When Pd2Mg9La (space group #141) is calculated with Meep, on r²SCAN, the wire-grid extinction ratio at 193 nm is 1.0 dB and the wire-grid transmittance at 193 nm is 17 %. When CoNiAgO4 (space group #2) is calculated with r²SCAN, the net magnetic moment is 0.0 μB/atom. We ran r²SCAN on NiTe (space group R-3m) and found that its volume is 20 Å³/atom. In experiments on NiTe (P63/mmc), the volume is 18.15 Å³/atom (diffraction). When YKO2 (space group #166) is calculated with GGA-PBEsol, the bulk modulus is 88 GPa. We ran r²SCAN+U on ordered W0.5Mo1.5O3 (space group #1) and found that its bulk modulus is 184 GPa. We ran GGA-PBEsol on Al16Cu12Li (space group #217) and found that its shear modulus is 27 GPa and its Young's modulus is 74 GPa. We ran Boltzmann equation in PET-MAD, on a structure that the potential relaxed and DFT didn't on AlGa2N3 (space group #156) (temperature: 300) and found that its share of the lattice thermal conductivity that is tunnelling between modes at 300 K by the Boltzmann equation in a learned potential is 0.52 %, its share of the heat-carrying phonons' scattering that is by four-phonon collisions at 300 K by the Boltzmann equation in a learned potential is 2.8 %, its free path beyond which half of the heat is carried at 300 K by the Boltzmann equation in a learned potential is 226.2 nm, its lattice thermal conductivity along a at 300 K by the Boltzmann equation in a learned potential is 156.57 W/(m K), its lattice thermal conductivity along b at 300 K by the Boltzmann equation in a learned potential is 156.57 W/(m K) and its lattice thermal conductivity along c at 300 K by the Boltzmann equation in a learned potential is 108.80 W/(m K). When PdSc2Ge3 (space group #194) is calculated with r²SCAN, the bulk modulus is 103 GPa. We ran r²SCAN+rVV10 on a (102) slab of BeHgSe2 (space group #122) and found that its ionization energy is 5.9 eV. We ran LDA against the same mixture relaxed again on Pb2In5Te2 (space group #129) (compare: mixture) and found that its energy in LDA above the mixture of its competing phases is 33 meV per atom. When the (110) surface of Ag2PdO3 (space group Cm) is calculated with r²SCAN (remark: may be polar), the surface energy is 0.9 J/m2. We ran r²SCAN on Fe2MnV (space group #225) and found that its net magnetic moment is 1.4 μB/atom. We ran r²SCAN+rVV10 on In3ScNa2Te6 (space group #164) and found that its volume is 29 Å³/atom. We ran r²SCAN on NiFeSi4 (space group #123) and found that its formation energy is -0.3 eV/atom. When Fe4Ho3Ge4 (space group #71) is calculated with r²SCAN (remark: 4f moments left out), the largest atomic moment is 2.65 μB, the magnetisation is 0.00 T, the size of the spin polarisation at Fermi level is 0.00 % and the lead of parallel spins over the best other order is -81 meV per magnetic atom. We ran r²SCAN on Li2CuSi (space group F-43m) and found that its bulk modulus is 74 GPa. When In3S4 (space group #166) is calculated with r²SCAN, the volume is 23 Å³/atom. Experiment gives In3S4 (Fd-3m) a volume of 22.02 Å³/atom (diffraction). When ZnGeN2 (zinc germanium nitride) (space group #115) (temperature: 300, grain: 20) is calculated with Boltzmann equation in PET-MAD, on a structure that the potential relaxed and DFT didn't, the share of the lattice thermal conductivity that is tunnelling between modes at 300 K by the Boltzmann equation in a learned potential is 0.15 %, the share of the heat-carrying phonons' scattering that is by four-phonon collisions at 300 K by the Boltzmann equation in a learned potential is 3.3 %, the free path beyond which half of the heat is carried at 300 K by the Boltzmann equation in a learned potential is 214.8 nm, the lattice thermal conductivity along a at 300 K by the Boltzmann equation in a learned potential is 75.82 W/(m K), the lattice thermal conductivity along b at 300 K by the Boltzmann equation in a learned potential is 75.82 W/(m K) and the lattice thermal conductivity along c at 300 K by the Boltzmann equation in a learned potential is 63.93 W/(m K). We ran HSE on TaInCl3 (space group #148) and found that its calculated least direct gap is 1.13 eV. We ran r²SCAN+U, quasi-harmonic to first order on Zn3FeB6O13 (space group Cm) and found that its mean linear thermal expansion at 300 K by r2SCAN+U is 3.3 10⁻⁶/K, its mean linear thermal expansion from 300 to 1000 K by r2SCAN+U is 5.3 10⁻⁶/K, its mean Grüneisen parameter at 300 K by r2SCAN+U is 0.74 and its thermal pressure coefficient at 300 K by r2SCAN+U is 1.88 MPa/K. We ran r²SCAN+rVV10 on Al2MgSiP4 (space group #26) and found that its formation energy is -0.6 eV/atom. We ran HSE on hexagonal GST124 (space group #166) and found that its calculated band gap is 0.5 eV. When PtSnO4 (space group I4/m) (temperature: 300) is calculated with Boltzmann equation in r²SCAN, the mean lattice thermal conductivity at 300 K by the Boltzmann equation in r2SCAN is 25.66 W/(m K), the lattice thermal conductivity in r2SCAN at 300 K in the worst direction is 9.48 W/(m K), the ratio of the lattice thermal conductivity in r2SCAN at 300 K in the best direction to that in the worst is 6.1, the mean width of the phonons, as a share of their frequency, in r2SCAN at 300 K is 0.5 % and the share of the lattice thermal conductivity that is tunnelling between modes at 300 K by the Boltzmann equation in r2SCAN is 1.00 %. We ran r²SCAN on Mo7Mn2Zn3Mg3ON14 (space group #156) and found that its energy above competing phases is 11 meV/atom and its cohesive energy is 5.00 eV/atom. We ran r²SCAN+rVV10 on Cu2HgSnTe2Se2 (space group C2) and found that its bulk modulus is 57 GPa. When Al2Ca3Si3O12 garnet is calculated with r²SCAN, the net magnetic moment is 0.0 μB/atom. We ran HSE on Mo2KO4 (space group #1) and found that its calculated least direct gap is 0.99 eV, its density is 5.20 g/cm³ and its energy above competing phases is -11 meV/atom. When MgCu3 (space group P63/mmc) is calculated with r²SCAN, the bulk modulus is 108 GPa. When Tc3Re2Mo3Zr4 (space group #187) is calculated with r²SCAN, the net magnetic moment is 0.0 μB/atom. When HgSe3 (space group #5) is calculated with r²SCAN+rVV10, the volume is 26 Å³/atom. When AuCuAgY3Te6 (space group #143) is calculated with r²SCAN, the net magnetic moment is 0.0 μB/atom. When YCrTeO6 (space group P-31c) is calculated with r²SCAN+U, the shear modulus is 80 GPa and the Young's modulus is 205 GPa.